DFT results

Cs2SeI6 [Fm-3m]
functional: r²SCAN+rVV10
average volume per atom: 42 Å3/atom

Hf4AuAlC2 [P-6m2]
functional: r2SCAN meta-GGA
average volume per atom: 16 Å3/atom

PuRhBi [Pnma]
functional: r2SCAN meta-GGA
average volume per atom: 23 Å3/atom

Ca2As2O7 [P-1]
functional: r2SCAN meta-GGA
average volume per atom: 13 Å3/atom

BiMnF5 [C2/c]
functional: r²SCAN+U
average volume per atom: 13 Å3/atom

Hf3Zr5N2 [Ibam]
functional: r2SCAN meta-GGA
average volume per atom: 19 Å3/atom

FeAuBr4 [P-42c]
functional: r²SCAN+U+rVV10
average volume per atom: 30 Å3/atom

K2LaBr5 [Pnma]
functional: r²SCAN+rVV10
average volume per atom: 32 Å3/atom

Ag6V2O5(AsO4)2 [C2/c]
functional: r2SCAN meta-GGA
average volume per atom: 13 Å3/atom

NaIrPbH6 [F-43m]
functional: r2SCAN meta-GGA
average volume per atom: 11 Å3/atom

K2CaInSb2 [Ibam]
functional: r²SCAN+rVV10
average volume per atom: 36 Å3/atom

MgB12H12 [Cc]
functional: r²SCAN+rVV10
average volume per atom: 8 Å3/atom

Li7PuO6 [R3]
functional: r²SCAN+U
average volume per atom: 10 Å3/atom

Pb4Ti2Ta2O13 [Imm2]
functional: r2SCAN meta-GGA
average volume per atom: 14 Å3/atom

Rb3NaIr2O8 [C2/m]
functional: r2SCAN meta-GGA
average volume per atom: 18 Å3/atom

Li3Nb4VO12 [P1]
functional: r²SCAN+U
average volume per atom: 11 Å3/atom

Hf2Mn3Ge4 [Fmmm]
functional: r2SCAN meta-GGA
average volume per atom: 15 Å3/atom

ScAg2Sb [P4/mmm]
functional: r2SCAN meta-GGA
average volume per atom: 20 Å3/atom

Y6AsP5 [C2/m]
functional: r2SCAN meta-GGA
average volume per atom: 23 Å3/atom

Mg3Pd20Si6 [Fm-3m]
functional: r2SCAN meta-GGA
average volume per atom: 15 Å3/atom

CuAl5Te8 [C2]
functional: r²SCAN+rVV10
average volume per atom: 30 Å3/atom

Li2Pt [P6/mmm]
functional: r2SCAN meta-GGA
average volume per atom: 13 Å3/atom
lab value: volume 13.46 Å³/atom (diffraction)

C14H14N4O6 [P-1]
functional: r²SCAN+rVV10
average volume per atom: 9 Å3/atom
lab value: volume 9.58 Å³/atom (150 K, diffraction)

TiNiZnIn [F-43m]
functional: r2SCAN meta-GGA
average volume per atom: 15 Å3/atom

Ti5Ga2As [Amm2]
functional: r2SCAN meta-GGA
average volume per atom: 16 Å3/atom

ScHfPdCu [F-43m]
functional: r2SCAN meta-GGA
average volume per atom: 17 Å3/atom

TaNb6Ni6 [R-3m]
functional: r2SCAN meta-GGA
average volume per atom: 14 Å3/atom

GdFe2GeP [I4mm]
functional: r2SCAN meta-GGA
average volume per atom: 16 Å3/atom

Mn2SCl2 [P-3m1]
functional: r²SCAN+rVV10
average volume per atom: 20 Å3/atom

Ca2NpTcN5 [Cmc2_1]
functional: r2SCAN meta-GGA
average volume per atom: 14 Å3/atom

BaAuGe [P-6m2]
functional: r2SCAN meta-GGA
average volume per atom: 28 Å3/atom

C13H11NO4 [P-1]
functional: r²SCAN+rVV10
average volume per atom: 9 Å3/atom